Hf4NiSi [P4/mcc, tetragonal]; r2SCAN meta-GGA (remark: the magnetic order is undecided); total magnetic moment per atom: 0.07 μB/atom
HgGeSe [Imm2, orthorhombic]; r²SCAN+rVV10; total magnetic moment per atom: 0.00 μB/atom
Sr2Ag2Al [Immm, orthorhombic]; r2SCAN meta-GGA; total magnetic moment per atom: 0.00 μB/atom
Cu2HgGeSeS3 [Cm, monoclinic]; HSE06 hybrid DFT; total magnetic moment per atom: 0.00 μB/atom
Gd4SiI5 [C2/m, monoclinic]; r2SCAN meta-GGA; total magnetic moment per atom: 0.00 μB/atom
CdInPSe [Pmn2_1, orthorhombic]; r2SCAN meta-GGA; total magnetic moment per atom: 0.00 μB/atom
Al7C3N3 [P6_3mc, hexagonal]; r2SCAN meta-GGA; total magnetic moment per atom: 0.00 μB/atom
RhHf6Mo11O48 [Cm, monoclinic]; r²SCAN+rVV10 (remark: the magnetic order is undecided); total magnetic moment per atom: 0.02 μB/atom
HfZrOs2 [Fm-3m, cubic]; r2SCAN meta-GGA; total magnetic moment per atom: 0.00 μB/atom
LaMn2Si2 [I4/mmm, tetragonal]; r2SCAN meta-GGA; total magnetic moment per atom: 0.00 μB/atom [experiment: net moment = 0.688 μB/atom (give or take 0.08, the ferromagnetic component of a canted order, at 3 K, by neutron diffraction, on a powder)]
Nb5Se8 [C2/m]; r²SCAN+rVV10; total magnetic moment per atom: 0.00 μB/atom
Tb2Pd5Ge2 [C2/m, monoclinic]; r2SCAN meta-GGA (remark: 4f moments left out); total magnetic moment per atom: 0.00 μB/atom